monoclinic BiLi11O8 [C2/m]; DFT-r2SCAN; enthalpy of formation -1.9 eV per atom
trigonal GaNi3Ti2 [P-3m1]; DFT-r2SCAN; enthalpy of formation -0.5 eV per atom
cubic H6Rb2Si [Fm-3m]; DFT-r2SCAN; enthalpy of formation -0.3 eV per atom
NbTe4 [P4/mcc]; DFT-r2SCAN; enthalpy of formation -0.4 eV per atom
hexagonal Cs2H2Pt [P6_3/mmc]; HSEsol; enthalpy of formation -0.4 eV per atom
hexagonal FeTe2Zr6 [P-62m]; DFT-r2SCAN; enthalpy of formation -0.5 eV per atom
rhombohedral B6FeV2 [R-3m]; DFT-r2SCAN; enthalpy of formation -0.5 eV per atom
CrTiCl2F4 [C2/c]; r2SCAN+U; enthalpy of formation -2.8 eV per atom
Gd8O5N4H2 [R3m]; DFT-r2SCAN; enthalpy of formation -2.4 eV per atom
orthorhombic KLuMn2O6 [Cmmm]; DFT-r2SCAN; enthalpy of formation -2.4 eV per atom
tetragonal As2LaMg [P4/nmm], NM calculation; DFT-r2SCAN; enthalpy of formation -1.1 eV per atom
monoclinic Hg2MnO6U [P2_1/c]; r2SCAN+U; enthalpy of formation -1.9 eV per atom
rhombohedral BiLiNi2O6 [R3]; DFT-r2SCAN; enthalpy of formation -1.2 eV per atom
monoclinic FeSe4Zn3 [Cm]; DFT-r2SCAN; enthalpy of formation -0.7 eV per atom
rhombohedral Al3La2Zn [R-3m]; DFT-r2SCAN; enthalpy of formation -0.5 eV per atom
rhombohedral CN2Ni [R-3m]; r2SCAN+rVV10; enthalpy of formation 0.0 eV per atom
tetragonal Dy3Ga2 [P4/mbm], NM calculation; DFT-PBE; enthalpy of formation -0.5 eV per atom
MnGeN2 [Pna21]; DFT-r2SCAN; enthalpy of formation -0.4 eV per atom
hexagonal Fe6O18Sr5 [P-6m2]; DFT-r2SCAN; enthalpy of formation -2.1 eV per atom
tetragonal Li3Mn2NiP3 [P4/nmm]; DFT-r2SCAN; enthalpy of formation -0.7 eV per atom
NiSbP [Cc]; DFT-r2SCAN; enthalpy of formation -0.2 eV per atom
Co2I3Cl [C2]; DFT-HSE06; enthalpy of formation -0.8 eV per atom
rhombohedral Al2MgO6Ti [R3]; DFT-r2SCAN; enthalpy of formation -3.2 eV per atom
tetragonal BaCo2O4 [I-4]; r2SCAN+U; enthalpy of formation -1.7 eV per atom
trigonal BiBrTe [P3m1]; DFT-PBE; enthalpy of formation -0.5 eV per atom; vs measured: formation enthalpy -127.2 kJ/mol (298 K, from decomposition vapour pressure data)
triclinic CrLiO6V [P1]; r2SCAN+U; enthalpy of formation -2.0 eV per atom
rhombohedral Ca2MnNi3 [R-3m]; DFT-r2SCAN; enthalpy of formation -0.1 eV per atom
rhombohedral B2BaO6Zr [R-3c]; DFT-PBE; enthalpy of formation -2.9 eV per atom
FeF2 [P2/m]; r2SCAN+U+rVV10; enthalpy of formation -2.5 eV per atom; vs measured: FeF2 (rutile, P42/mnm): formation enthalpy -168 kcal/mol
Ca4ZnO5 [P3m1]; DFT-HSE06; enthalpy of formation -2.6 eV per atom
cubic GaLiO8Rh4 [F-43m]; DFT-r2SCAN; enthalpy of formation -1.3 eV per atom
triclinic MgMn4O8 [P-1]; r2SCAN+U; enthalpy of formation -2.1 eV per atom